Computed values

(10-10)-oriented WZ InP surface | r2SCAN+rVV10 | surface energy per unit area 0.75 J m-2 [experiment: InP (F-43m): surface energy = 0.86 J/m² ((110) face, fracture surface energy)]
LiBO2 [Pca21] | DFT-r2SCAN | shear modulus G 122 GPa | elastic modulus 295 GPa
NbPO<sub>2</sub>N<sub>2</sub> [#109], temperature: 300 | DFT-r2SCAN | highest principal lattice thermal conductivity (LTC) at 300 K from an r2SCAN phonon BTE calculation 23.29 W m⁻¹ K⁻¹ | κ<sub>L</sub> (avg., isotopically pure, 300 K, r2SCAN-BTE) 20.14 W m⁻¹ K⁻¹ | four-phonon (4ph) share of scattering among the phonons responsible for heat transport at 300 K from the Peierls–Boltzmann equation in r2SCAN 3.0 % | Λ at κ<sub>cum</sub>/κ<sub>L</sub> = 0.5 (r2SCAN phonon BTE, 300 K) 64.2 nm | κ<sub>L</sub> along a at 300 K (BTE, r2SCAN) 18.52 W m⁻¹ K⁻¹ | lattice thermal cond. κ<sub>latt</sub> ∥ b (T = 300 K, r2SCAN, Boltzmann eq.) 18.52 W m⁻¹ K⁻¹
InNa<sub>2</sub>BO<sub>4</sub> [#82] | DFT-r2SCAN | computed bandgap energy 3.03 eV
Sc2CuZn [Fm-3m], (100) surface | r2SCAN+rVV10 | surface energy per unit area 1.87 J m-2
CaMg<sub>2</sub> intermetallic [#227] | DFT-PBEsol | K<sub>0</sub> 31 GPa [experiment: CaMg2 (P63/mmc): bulk modulus = 31.5 GPa (single crystal, Hill average of measured single-crystal elastic constants)]
Mg3InB2 [P3m1], spin-orbit: if heavy | DFT-r2SCAN | electrical resistivity due to phonon scattering at 300 K along the least resistive direction 8.01 micro-ohm cm | electrical resistivity anisotropy ratio (max/min) 2.17 | phonon-limited resistivity at 77 K from the Ziman formula (r2SCAN, including any spin-orbit correction) 1.64 micro-ohm cm | relative increase in electron-phonon resistivity with temperature at 300 K in r²SCAN (spin-orbit correction included, if any) 0.387 % per K | electron Drude lifetime τ<sub>D</sub> at T = 300 K from r2SCAN, with spin–orbit correction if any 12.7 fs | r²SCAN intraband plasma frequency with spin-orbit coupling correction, if any 6.29 eV
Nb<sub>2</sub>CS<sub>2</sub> [#166] | DFT-r2SCAN | ΔH<sub>f</sub> -1.00 eV per atom
Ta<sub>3</sub>Ir<sub>4</sub>Al intermetallic [#123] | DFT-r2SCAN | K<sub>0</sub> 286 GPa
ordered Ge<sub>0.75</sub>Si<sub>0.25</sub>S<sub>2</sub> [#81] | DFT-r2SCAN | static dielectric constant κ 7.8
Nb<sub>3</sub>FeBa<sub>2</sub>Rb<sub>2</sub>O<sub>12</sub> [#160] | r2SCAN+U | ΔH<sub>f</sub> -2.85 eV per atom
CdMgGeO<sub>4</sub> [#62] | DFT-HSE06 | computed E<sub>g</sub>^dir 3.79 eV | computed energy gap including spin-orbit interaction 3.78 eV | mass per unit volume 5.20 g/cm3 | formation energy ΔE<sub>cp</sub> relative to the most competing phases 2 meV/atom
nickel beryllium silicide Ni<sub>3</sub>Be<sub>2</sub>Si<sub>4</sub> [#44] | DFT-r2SCAN | ΔH<sub>f</sub> -0.33 eV per atom
(11-22)-oriented C14 Laves phase Ru<sub>2</sub>Zr surface | DFT-r2SCAN | surface energy per unit area 2.51 J m-2
magnesium beryllium sulfide MgBeS<sub>2</sub> [#122], temperature: 300 | DFT-HSE06 | phonon thermal conductivity in the direction of highest conductivity at 300 K from HSE06 Boltzmann transport calculations 26.06 W m⁻¹ K⁻¹ | isotopically pure mean κ<sub>L</sub> at 300 K (HSE06, BTE) 25.51 W m⁻¹ K⁻¹ | 4-phonon scattering normalised by total scattering for heat-transporting modes at 300 K (phonon Boltzmann equation, HSE06 hybrid DFT) 5.7 % | Λ<sub>50</sub> at 300 K (phonon BTE, HSE06) 102.0 nm | lattice thermal conductivity along the a axis at 300 K from the Boltzmann transport equation with HSE06 26.06 W m⁻¹ K⁻¹ | phononic thermal conductivity κ<sub>ph</sub> parallel to the crystallographic b axis at 300 K from the BTE at the HSE06 level 26.06 W m⁻¹ K⁻¹
BiPb<sub>2</sub>TlCs<sub>4</sub>O<sub>6</sub> [#160] | DFT-HSE06 | average volume per atom 28.0 A^3/atom
RuN<sub>3</sub>Cl<sub>2</sub> [#2] | r2SCAN+rVV10 | ω<sub>max</sub>(Γ) without LO-TO splitting 2252 1/cm | Raman efficiency of the most intense line between 120 and 400 cm⁻¹ 280.2 10⁻⁹ per cm and steradian | area of the most intense Raman band in the 120–400 cm⁻¹ range as a percentage of the full-spectrum area 7 % | Raman efficiency summed over all non-longitudinal modes between 120 and 400 cm⁻¹ 1251.2 10⁻⁹ per cm and steradian
zinc-blende CuI, gap: HSE06, wavelength: 193, period: 100, width: 30, height: 150 | an index that was given by hand (remark: with an index that was given by hand) | wire-grid PER at 193 nm 37.2 dB | WGP transmittance at 193 nm 23 % | film refractive index at 193 nm 2.58 | k (film, λ = 193 nm) 1.17
ordered Ga<sub>0.6</sub>Al<sub>1.4</sub>Se<sub>3</sub> [#9] | DFT-r2SCAN | average volume per atom 25.3 A^3/atom
zinc tin nitride ZnSnN<sub>2</sub> [#115], temperature: 300 | r2SCAN+rVV10 | highest principal lattice thermal conductivity (LTC) at 300 K from an r2SCAN phonon BTE calculation 70.48 W m⁻¹ K⁻¹ | κ<sub>L</sub> (avg., isotopically pure, 300 K, r2SCAN-BTE) 80.02 W m⁻¹ K⁻¹ | four-phonon (4ph) share of scattering among the phonons responsible for heat transport at 300 K from the Peierls–Boltzmann equation in r2SCAN 5.7 % | Λ at κ<sub>cum</sub>/κ<sub>L</sub> = 0.5 (r2SCAN phonon BTE, 300 K) 169.4 nm | κ<sub>L</sub> along a at 300 K (BTE, r2SCAN) 70.48 W m⁻¹ K⁻¹ | lattice thermal cond. κ<sub>latt</sub> ∥ b (T = 300 K, r2SCAN, Boltzmann eq.) 70.48 W m⁻¹ K⁻¹
chromium titanium tantalum oxide CrTiTaO<sub>6</sub> [#102] | r2SCAN+U | shear modulus G 114 GPa | elastic modulus 295 GPa
NbP<sub>4</sub>O<sub>12</sub> [#60] | DFT-r2SCAN | ω<sub>max</sub>(Γ) without LO-TO splitting 1383 1/cm | fraction of the total IR intensity in the strongest line 21 % | IR intensity of the strongest mode 3427 km/mol per formula unit | total integrated infrared absorption intensity per unit volume 69.55 km/mol per Å³ | wavenumber of the most intense infrared absorption band 961 1/cm
(01-12)-oriented ordered Ba<sub>0.5</sub>Sr<sub>0.5</sub>CuAs surface [#164] | DFT-r2SCAN | surface energy per unit area 0.73 J m-2
(11-2)-oriented ReSeS surface [#2] | r2SCAN+rVV10 | surface energy per unit area 0.74 J m-2
nickel zinc nitride Ni<sub>3</sub>ZnN [#63] | anisotropic Eliashberg theory in r2SCAN | superconducting transition temperature from anisotropic Eliashberg theory in r2SCAN, including any correction for spin-orbit coupling 0.0 K
Be<sub>5</sub>Si<sub>2</sub>N<sub>6</sub> [#5] | DFT-HSE06 | average volume per atom 7.7 A^3/atom
hafnium tungsten oxide HfW<sub>6</sub>O<sub>14</sub> [#143], temperature: 300, grain: 50 | Boltzmann equation in PET-MAD, on a structure that the potential relaxed and DFT didn't | average phonon thermal conductivity at 300 K from Boltzmann transport with an ML potential 13.58 W m⁻¹ K⁻¹ | largest principal value of the lattice thermal conductivity tensor at 300 K (machine learning interatomic potential, phonon BTE) 15.53 W m⁻¹ K⁻¹ | lowest principal lattice thermal conductivity (LTC) at 300 K from a phonon BTE calculation with a machine learning potential (MLP) 12.60 W m⁻¹ K⁻¹ | max-to-min anisotropy ratio of the phonon thermal conductivity at 300 K from BTE calculations with a machine-learned force field 1.23 | directionally averaged lattice thermal conductivity κ<sub>L</sub> of the isotopically pure crystal at 300 K from the phonon BTE with an ML potential 13.67 W m⁻¹ K⁻¹ | MLIP-predicted mean relative line width of the phonon modes at 300 K from the Peierls-Boltzmann equation 0.75 %
SnMo2O8 [C2] | vdW-DF3-opt2 | net magnetization 0.00 Bohr magnetons per atom
Sc2CuN [P4/mmm], spin-orbit: if heavy | DFT-r2SCAN | electrical resistivity due to phonon scattering at 300 K along the least resistive direction 17.69 micro-ohm cm | electrical resistivity anisotropy ratio (max/min) 66.08 | phonon-limited resistivity at 77 K from the Ziman formula (r2SCAN, including any spin-orbit correction) 2.20 micro-ohm cm | relative increase in electron-phonon resistivity with temperature at 300 K in r²SCAN (spin-orbit correction included, if any) 0.431 % per K | electron Drude lifetime τ<sub>D</sub> at T = 300 K from r2SCAN, with spin–orbit correction if any 16.5 fs | r²SCAN intraband plasma frequency with spin-orbit coupling correction, if any 3.36 eV
gallium aluminum oxide GaAlO<sub>3</sub> [#148], temperature: 300 | DFT-HSE06 | phonon thermal conductivity in the direction of highest conductivity at 300 K from HSE06 Boltzmann transport calculations 17.14 W m⁻¹ K⁻¹ | isotopically pure mean κ<sub>L</sub> at 300 K (HSE06, BTE) 15.82 W m⁻¹ K⁻¹ | 4-phonon scattering normalised by total scattering for heat-transporting modes at 300 K (phonon Boltzmann equation, HSE06 hybrid DFT) 3.9 % | Λ<sub>50</sub> at 300 K (phonon BTE, HSE06) 64.7 nm | lattice thermal conductivity along the a axis at 300 K from the Boltzmann transport equation with HSE06 14.99 W m⁻¹ K⁻¹ | phononic thermal conductivity κ<sub>ph</sub> parallel to the crystallographic b axis at 300 K from the BTE at the HSE06 level 14.99 W m⁻¹ K⁻¹
(001)-oriented CsXeF<sub>5</sub> surface [#62] | r2SCAN+rVV10 | surface energy per unit area 0.24 J m-2
MoO<sub>5</sub>S [#85], temperature: 300 | DFT-HSE06 | 4-phonon scattering normalised by total scattering for heat-transporting modes at 300 K (phonon Boltzmann equation, HSE06 hybrid DFT) 16.9 % | Λ<sub>50</sub> at 300 K (phonon BTE, HSE06) 59.2 nm